Calculated properties

crystal; space group; system; theory; V/N [Å^3/atom]; expt.
Cu3Au-type Pt₃V; -; ε_[001] = +3%, uniaxial; HISS; 15.0; unstrained Pt3V (Pm-3m): volume = 14.59 Å³/atom (diffraction)
HfZr₄; Immm; ε_biax = +2% in the (010) plane; TM; 23.2; -